DFT results

- AlTa5 in #12, at a pressure of 9 GPa: HISS volume per atom 17.0 A^3/atom
- InSbF6 in #12, uniaxial strain ∥ [100]: +3%, transverse dimensions constant: r2SCAN meta-GGA (remark: doubtful) hole eff. mass (directional harmonic avg.) 1.227 m_0
- MnP-type ZrTe: OFR2 volume per atom 24.1 A^3/atom [experiment: volume 24.20 Å³/atom (293 K, diffraction)]
- HfSiO4 in #65, (010) biaxial strain, ε = -2.4%: HSE06 hybrid DFT volume per atom 9.6 A^3/atom [experiment: unstrained HfSiO4 (I41/amd): volume 10.73 Å³/atom (diffraction)]
- ordered AgAlSe0.5S1.5 in #5: r2SCAN meta-GGA electron effective mass 0.22 m_0
- W2Cr5 in #139, fixed Nb5W2 cell: DFT (PBEsol) D(E) averaged from about 0.2 eV below to about 0.2 eV above EF 1.042 states/eV per atom
- Cu5Ag in #189: PET-MAD-S 1.6 (machine-learned potential) GH 43.04 GPa, VRH Young's modulus 116.1 GPa, C11 185.7 GPa, C12 106.4 GPa, C13 86.17 GPa, C33 220.2 GPa
- VNa2RbO4 in #121, fixed KNa2VO4 cell: DD-r2SCANH calculated Eg (direct) 7.631 eV
- Ge2SbTe2Se in #6: LAK D(E) averaged from about 0.4 eV below to about 0.4 eV above EF 0.208 states/eV per atom
- ordered Si0.5Ge0.5S2 in #82, (100) biaxial strain, ε = -1%: MS1 electron effective mass 0.99 m_0
- AlFeRu2 in #225, (110) biaxial strain, ε = -1.6%: r2SCAN meta-GGA (remark: not the ground state) D(E) averaged from about 0.2 eV below to about 0.2 eV above EF 0.665 states/eV per atom, Fermi velocity averaged over the Fermi surface 3.585 10⁵ m/s, electron spin polarization in an energy window around EF 62.89 %, largest local magnetic moment (spin contribution) 3.002 μ_B, orbital part of the moment on the most strongly magnetic element 0.063 μ_B, strain energy Es 10.46 meV per atom
- Al2MgB6 in #191: DFT (PBEsol) enthalpy of formation -0.13 eV/atom
- SnFe in #191: MACE-MPA-0 (machine-learned potential) enthalpy of formation -0.01 eV/atom
- MgPb3S4 in #123, (001) biaxial strain, ε = +2%: HSE06 hybrid DFT lattice parameter a 4.219 angstrom, c lattice constant 11.51 angstrom, ρ_calc 6.278 g cm⁻³, mean nearest-neighbour (NN) spacing 2.732 angstrom, shortest Mg–neighbor distance in the first coordination shell 2.564 angstrom, maximum first-shell bond length around magnesium 2.983 angstrom
- ZnCu2SiSSe3 in #8: PBEsol+U electron effective mass 0.14 m_0
- MoZr2Mg in #123, +1.5% axial strain in the [001] direction: r2SCAN meta-GGA average strain perpendicular to the loading direction -0.366 %
- Ir3Si2 in #164, (0001) biaxial strain, ε = +2%: HSE12s calculated VBM–CBM gap 0.00 eV
- CaCsI3 in #63: r2SCAN meta-GGA enthalpy of formation -1.99 eV/atom
- Al3AgNi4 in #123: r2SCAN meta-GGA volume per atom 12.2 A^3/atom
- TaZrK2O6 in #225, (001) biaxial strain, ε = +1.5%: r2SCAN meta-GGA ρ_calc 5.299 g cm⁻³, mean nearest-neighbour (NN) spacing 2.188 angstrom, shortest O–neighbor distance in the first coordination shell 1.980 angstrom, maximum first-shell bond length around oxygen 2.137 angstrom, strain along the (001) plane normal -0.549 %
- GaFe2Si in #123: MS-B86bl enthalpy of formation -0.29 eV/atom
- ScGaN2 in R-3m: DFT-LDA calculated Eg (direct) 2.888 eV
- ordered Mg0.25Hg0.75S in #160, -1% axial strain in the [1-100] direction: DFT (PBEsol) volume per atom 24.7 A^3/atom
- PbMg5S6 in P3m1: DFT (PBEsol) calculated VBM–CBM gap 1.46 eV